LaBiO₃ [C2/m]
functional: LDA
remark: doubtful: it includes the strain energy of another functional's geometry
heat of formation: -2.51 eV per atom

CoAl₄Ni₂Cu [P4mm]
functional: PBEsol+DMFT
largest persistent d-electron local moment in the paramagnet: 0.272 Bohr magnetons
largest instantaneous d-shell magnetic moment: 1.326 Bohr magnetons
mass enhancement factor: 1.381

Cs₂UI₆ [P3̄m1]
functional: r2SCAN
volume: 48.0 Å3/atom

cubic double perovskite Ba₂CdOsO₆
functional: PBEsol+SOC
DOS near E_F (about ±0.2 eV): 0.524 states/eV per atom
max. atomic spin moment m_s: 1.040 Bohr magnetons
maximum on-site orbital magnetic moment (absolute value): 0.297 Bohr magnetons

Cd₂Ge₂Sb₃P [C2], with the lattice vectors of Zn₂Ge₂Sb₃P
functional: r²SCAN-L
theoretical E_gap: 0.47 eV

scheelite strontium tungstate, +3% [001]/[100] shear strain
functional: r2SCAN
nearest-neighbor distance averaged over all atoms: 1.921 Å
shortest bond length from Sr to its first coordination sphere: 2.547 Å
maximum distance from Sr to its first-shell neighbors: 2.647 Å

C₁₈H₈N₄Te₂ [C2/m], (001) biaxial strain, ε = +2%
functional: LDA
theoretical E_gap: 0.00 eV

chalcopyrite ZnSiP2 [I-42d], -1.6% biaxial strain in the (110) plane
functional: HSE06
theoretical E_gap: 1.80 eV
experiment: unstrained ZnSiP2 (chalcopyrite, I-42d): band gap 2.07 eV (298 K, pseudodirect, possibly indirect)

InAl5N6 [P3m1], -2% biaxial strain in the (0001) plane
functional: r2SCAN
volume: 10.9 Å3/atom

Hf₂MoSiC₄ [P3m1]
functional: AM05
theoretical E_gap: 0.00 eV

V4W [R-3m], at 1.5 GPa
functional: r2SCAN
DOS near E_F (about ±0.2 eV): 1.369 states/eV per atom

zircon-type lutetium phosphate [I4₁/amd]
functional: HSE06
theoretical E_gap: 8.01 eV
experiment: optical gap 8.6 eV (host exciton creation energy)

TiV₂Mn [Fm3̄m]
functional: LAK
theoretical E_gap: 0.00 eV

Tl2YBiS4 [P2/m]
functional: r2SCAN
heat of formation: -1.12 eV per atom

Cs₂TlRhCl₆ [Fm3̄m]
functional: PET-OMAD-S+D3(BJ) (machine-learned potential)
heat of formation: -1.41 eV per atom

BeSiP₂ [Amm2]
functional: HSE06
remark: doubtful
direction-averaged hole mass m_h (harmonic mean): 0.463 mₑ

HfCoNiSi₃ [R3m], (0001) biaxial strain, ε = +1.5%
functional: r²SCAN-L
DOS near E_F (about ±0.2 eV): 0.348 states/eV per atom

tantalum disilicide (TaSi₂) [Cmcm]
functional: rev-vdW-DF2
volume: 15.1 Å3/atom
experiment: TaSi2 (P6422): volume 14.47 Å³/atom (diffraction)

Sc₅AgSe₈ [I4̄]
functional: mBJ
theoretical E_g^dir: 0.998 eV

MoPd₈ [I4/mmm]
functional: PBEsol
remark: without LO-TO splitting
highest-frequency Γ mode without LO–TO splitting: 220 cm^-1

In₄MnPd₅ [P4/mmm]
functional: SevenNet-l3i5 (machine-learned potential)
remark: not the ground state
elastic modulus C11: 114.2 GPa
elastic modulus C12: 115.2 GPa
elastic modulus C13: 113.8 GPa
elastic modulus C33: 127.8 GPa
elastic modulus C44: 28.94 GPa

Mo₂WAl [P4/mmm]
functional: SCAN
theoretical E_gap: 0.00 eV

tetragonal barium tungstate
functional: PBEsol
volume: 16.6 Å3/atom

silicon disulfide (SiS₂) [P2₁/c]
functional: rVV10
lowest Γ-point phonon frequency excluding acoustic modes (imaginary reported as negative): 26.29 cm^-1